Computed values

When the (110) surface plane of Nb-Ru-Rh-Al compound NbRu2RhAl2 (P4mm, no. 99) (slab thickness = 6.5 Å) is calculated with GAM, the WF is 4.5 eV.

We ran PBEsol on the (11-20) surface of SrAuAs (P-6m2) (11.0 Å film) and found that its WF is 3.6 eV.

We ran vdW-DF-cx on V substituting for Hf in HfS3 (P21/m) (1 in 8) and found that its total magnetization of the cell is 1 Bohr magnetons and its maximum atom-resolved spin moment is 1.000 Bohr magnetons.

When a neutral C interstitial in YNi3AlB (P6/mmm) (36-atom cell, from the pure elements) is calculated with HSE06 (remark: doubtful: it includes the strain energy of another functional's geometry), the formation energy E_f is 2.0 eV.

When the Sc-Ag-Al compound ScAgAl (P-62c, no. 190) is calculated with HSE06, the DOS near E_F (about ±0.4 eV) is 0.300 states/eV per atom.

When Sb on the Bi site in cesium silver bismuth bromide (Fm-3m, no. 225) (1 out of 4) is calculated with LAK, the computed max. energy gap near E_F is 1.556 eV and the computed energy gap between occupied and unoccupied states is 1.556 eV. Measurements on undoped Cs2AgBiBr6 (cubic double perovskite, Fm-3m) find a band gap of 2.22 eV (powder, UV-Vis absorption).

We ran PBEsol on La4PtSeTe2 (Imma, no. 74) and found that its E_form is -1.5 eV/atom.

We ran HSE06@PBE on the (001) surface plane of baddeleyite (zirconia) (slab thickness = 10.4 Å) and found that its computed band-gap energy is 5.4 eV. As measured, bulk ZrO2 (P21/c) has a band gap of 5.5 eV.

We ran PBEsol on PbSe2 (I4/mcm) and found that its volume per atom is 26 A^3/atom.

When Cl on the O site in potassium lead oxide K2Pb2O3 (I2_13, no. 199) (1 out of 12) is calculated with r2SCAN+rVV10, the ΔE_sub is 1.3 eV.

We ran PBE0 on C on the N site in Ba3Si6N2O12 (P-3, no. 147) (1 out of 4) and found that its computed energy gap between occupied and unoccupied states is 3.583 eV, its total magnetization of the cell is 1 Bohr magnetons and its maximum atom-resolved spin moment is 0.370 Bohr magnetons.

When the barium yttrium tin oxide Ba2YSnO6 (Fm-3m, no. 225) is calculated with r2SCAN, the DOS near E_F (about ±0.4 eV) is 0.778 states/eV per atom, the G_VRH is 64.92 GPa, the E_VRH is 166.9 GPa, the C11 is 252.7 GPa, the C12 is 68.32 GPa and the C44 is 51.17 GPa.

We ran vdW-DF on the (11-20) surface plane of strontium scandium bismuth oxide Sr2ScBiO6 (R-3, no. 148) (slab thickness = 5.8 Å) (remark: doubtful: it includes the strain energy of another functional's geometry) and found that its surface energy is 1.1 J/m^2.

When the (11-20) surface plane of chromium indium chloride Cr2InCl6 (P-31m, no. 162) (slab thickness = 12.4 Å) is calculated with r2SCAN, the maximum atom-resolved spin moment is 3.503 Bohr magnetons.

We ran PBEsol on the (100) surface of β-RbCrCl3 (C2/m) (12.0 Å film) (remark: not the ground state) and found that its magnetic moment per atom is 0.8 μ_B/atom.

We ran HSE06+D3(BJ) on Se substituting for Te (site 1 of 4) in Pt5PdTe12 (C2/m) (1 in 24) and found that its DOS near E_F (about ±0.4 eV) is 0.287 states/eV per atom.

When a two-dimensional structure of NbAsSe5 (P2_1/m, no. 11) (thickness 1 layer) is calculated with HSE06+D3(BJ), the DOS near E_F (about ±0.2 eV) is 0.314 states/eV per atom.

When F on the O site (next to 2 Cu) in barium copper oxide Ba2CuO3 (Immm, no. 71) (1 out of 15) is calculated with r2SCAN, the DOS near E_F (about ±0.4 eV) is 0.096 states/eV per atom.

We ran r2SCAN on a (101)-cut slab of Co-Pt-Ni-Al compound Co2PtNi2Al5 (thickness t ≈ 8 Å (ordered-cell indices)) and found that its magnetic moment per atom is 0.2 μ_B/atom.

We ran r2SCAN+SOC on a neutral Pd vacancy (next to 2 Ca, 8 Pd and 2 Y) in CaYPd6 (P4/mmm) (32-atom cell, from the pure elements) (remark: doubtful: it includes the strain energy of another functional's geometry) and found that its formation energy E_f is 1.2 eV.

When Zr4GeC2As (P-6m2, no. 187) is calculated with r2SCAN+D3(BJ), the DOS near E_F (about ±0.2 eV) is 0.349 states/eV per atom.

When Sc2Co2Zn (Immm) is calculated with r2SCAN, the computed band-gap energy is 0.0 eV.

We ran SevenNet-l3i5 (machine-learned potential) on the (001) surface of TlCO2H (Pnna) (8.7 Å film) and found that its surface energy is 0.2 J/m^2.

We ran SCAN+rVV10 on the zirconium titanium platinum silicide Zr2TiPt4Si4 (Immm, no. 71) and found that its DOS near E_F (about ±0.4 eV) is 0.307 states/eV per atom and its mixing energy relative to Zr3Pt4Si4 and Ti3Pt4Si4 in the Immm structure is 43.28 meV atom⁻¹.

We ran rVV10 on a two-dimensional structure of InClBr2 (C2, no. 5) (thickness 1 layer) and found that its electron affinity is 4.7 eV.

We ran PBEsol on O on the Cl site in cubic thallium manganese chloride (1 out of 18) and found that its total magnetization of the cell is 1 Bohr magnetons and its maximum atom-resolved spin moment is 4.227 Bohr magnetons.

When MoPtPd (Imm2) is calculated with HSE06, the DOS near E_F (about ±0.2 eV) is 0.505 states/eV per atom and the average Fermi velocity is 5.802 10⁵ m/s.

We ran HSE06 on Re on the Mo site in molybdenum mononitride (P3m1, no. 156) (1 out of 18) and found that its DOS near E_F (about ±0.4 eV) is 0.413 states/eV per atom.

We ran PBEsol on the Sc-Ni-In compound Sc4Ni3In (C2/m, no. 12) and found that its DOS near E_F (about ±0.4 eV) is 0.710 states/eV per atom.

When B7P4AsSb2 (Cm) is calculated with HSE06, the computed max. energy gap near E_F is 1.358 eV and the computed energy gap between occupied and unoccupied states is 1.358 eV.

When the (11-20) surface plane of potassium lithium sulfide KLiS (P6_3/mmc, no. 194) (slab thickness = 6.2 Å) is calculated with PBEsol, the computed minimum direct band gap is 2.233 eV.

We ran r2SCAN+D3(BJ) on TaMo4S10 (Cm) and found that its lattice constant a is 12.23 Å, its unit cell dimension b is 3.213 Å and its cell parameter along the c axis is 14.31 Å.